| Formula | Symmetry | Case | Method | Result | experimental value |
|---|---|---|---|---|---|
| PdCrF6 | No. 2 | - | r2SCAN+U | enthalpy of formation -2.23 eV/atom | - |
| Sc3S4 | Cmmm | - | r2SCAN+rVV10 | ρ 3.17 g/cm3; formation energy with respect to competing phases 5 meV/atom; atomization energy per atom 5.79 eV/atom; density of states at the Fermi level 0.26 per eV per atom | - |
| HfW2O8 | C2/m | - | hybrid DFT (HSE06) | enthalpy of formation -2.47 eV/atom | - |
| MgV2N3 | No. 166 | - | DFT (r2SCAN) | V/N 8.8 Å³ per atom | - |
| Tm2O3 | R-3c | - | DFT (r2SCAN) | ion-clamped dielectric constant (r²SCAN) 3.81 | - |
| alpha-Ta2C | - | - | DFT (r2SCAN) | net magnetization 0.00 μ_B/atom | - |
| La2Y | No. 194 | spin-orbit: if heavy | DFT (r2SCAN) | r2SCAN logarithmically averaged phonon energy ħω_log, with the spin-orbit coupling correction if any 6.1 meV; London magnetic penetration depth of the defect-free crystal (r2SCAN plus any SOC correction) 116 nm; r2SCAN superconducting coherence length in the clean limit, including any spin-orbit correction 5 nm; r2SCAN pairing gap variation over the Fermi surface, with spin-orbit correction if any 36 %; λ⟨ω²⟩ (r2SCAN, with any SOC correction) 126 meV² | - |
| Mg2HgIn2SnGe2P8 | No. 81 | - | DFT (r2SCAN) | V/N 23.8 Å³ per atom | - |
| FeAl | P4/mmm | - | DFT (r2SCAN) | maximum on-site magnetic moment 2.46 μB; magnetization 0.00 T; spin polarization ratio at the Fermi energy (absolute value) 0.00 %; energy of the lowest non-ferromagnetic order relative to the ferromagnetic state -111 meV per magnetic atom | FeAl (Pm-3m): ordered moment = 0 μB (for Fe) |
| Fe2TiO5 | No. 36 | - | r2SCAN+U, with HSE06's ε∞ | static k value 20.3 | - |
| Cr2SnO4 | No. 166 | - | r2SCAN+U | maximum on-site magnetic moment 2.48 μB; magnetization 0.00 T; energy of the lowest non-ferromagnetic order relative to the ferromagnetic state -32 meV per magnetic atom | - |
| YAcO3 | Pnma | - | PBE0 | enthalpy of formation -3.60 eV/atom | - |
| Ag7CuI8 | No. 216 | - | r2SCAN+rVV10 | bulk modulus 34 GPa | - |
| Sr4PbO5 | No. 79 | - | DFT (r2SCAN) | V/N 17.3 Å³ per atom | - |
| CaZn2Ge2 | No. 12 | - | DFT (r2SCAN) | ρ 5.49 g/cm3; atomization energy per atom 2.94 eV/atom; density of states at the Fermi level 0.193 per eV per atom | - |
| ordered BaLaHf0.5Ti1.5O5N | No. 1 | - | DFT (r2SCAN) | V/N 13.0 Å³ per atom | - |